First-principles data

GW (G₀W₀@r2SCAN) predicts that BrCsF2 in R-3m has a calculated band gap of 7.03 eV.
PET-MAD-S 1.6 (machine-learned potential) gives LuTaO4 (lutetium orthotantalate) in P2/c (+2.4% uniaxial strain along [010]) a lowest zone-center optical phonon frequency (negative if imaginary) of 84.40 cm^-1.
r2SCAN+rVV10 predicts that CaPZn in C2/m has a mean atomic volume of 20.9 Å^3/atom.
rVV10 gives Cr4Ru in I4/m (+2% biaxial strain in the (001) plane, other dimensions held) a N(E) within ~0.2 eV of EF of 1.244 states/eV per atom.
rVV10 predicts that AgAlP2Se5S in P1 has an electron effective mass m* of 0.20 m₀.
vdW-DF-C09 gives HKSn in P21/m a mean atomic volume of 26.4 Å^3/atom.
GGA-PBEsol gives AlAs4BGa2 in P3m1 a formation energy from the elements of -0.11 eV/atom.
GGA-PBEsol gives N6NbTa3Ti2 in R3 a formation energy from the elements of -1.30 eV/atom.
MS-B86bl gives MnCoIrSn in Pmmm (remark: doubtful: it relaxed to a cell whose proportions differ from the given one's by over 8%) a N(E) within ~0.2 eV of EF of 0.383 states/eV per atom, an average Fermi velocity of 3.595 10⁵ m/s, a spin polarisation near the Fermi level of 50.03 % and a largest atomic spin magnetic moment of 3.601 μ_B.
SevenNet-0 (machine-learned potential) predicts that ordered Ga0.75Al0.25P in P-4m2 (+1.5% biaxial strain in the (001) plane, other dimensions held) has a strain energy Es of 4.707 meV/atom and an average in-plane stress (tensile positive) of 2.349 GPa.
r²SCAN predicts that RuRh2Pd in P4/mmm has a mean atomic volume of 14.0 Å^3/atom.
HSE gives CoCuIn3 in P3m1 (+3% biaxial strain in the (11-20) plane) a calculated band gap of 0.00 eV.
MACE-MPA-0 (machine-learned potential) gives Ge2Pb3Sn5 in Imm2 (remark: without LO-TO splitting) a maximum zone-center phonon frequency (no LO-TO splitting) of 193 cm^-1.
evGW0@r2SCAN predicts that chalcopyrite CuInS2 in I-42d (+3% biaxial strain in the (001) plane, other dimensions held) has a calculated band gap of 0.32 eV. In experiments on unstrained CuInS2 (chalcopyrite, I-42d), the band gap is 1.5 eV.
LAK gives As2Hg in Fmmm a mean atomic volume of 30.6 Å^3/atom.
ωB97X gives Sn2O3 in R-3 (-1.2% biaxial strain in the (0001) plane) a calculated band gap of 7.24 eV.
r²SCAN gives Mg3Zn2Te5 in I-4m2 (+0.75% uniaxial strain along [001]) a mean strain normal to the load axis of -0.287 %.
TASK predicts that As2STe2 in R-3m has an electron effective mass m* of 0.13 m₀.
r²SCAN gives TiS2 in P42/mnm (at 6 GPa) a mean atomic volume of 18.5 Å^3/atom. Experimentally, TiS2 (C2/m) at ambient pressure has a volume of 39.12 Å³/atom (diffraction).
optB88-vdW predicts that ScW in P4/nmm has a mean atomic volume of 19.6 Å^3/atom.
HSE gives ordered Hg0.75Zn0.25S in R3m a calculated band gap of 0.80 eV.
HSE predicts that C3Ge2 in C2/m (remark: doubtful: two programs disagree under PBEsol) has a calculated band gap of 1.26 eV.
PET-OMat-S (machine-learned potential) predicts that Al3Co2Ir in Cmmm (remark: without LO-TO splitting) has a maximum zone-center phonon frequency (no LO-TO splitting) of 385 cm^-1.
r²SCAN predicts that Al2N4ScY in C2/m (remark: doubtful) has an electron effective mass m* of 0.36 m₀.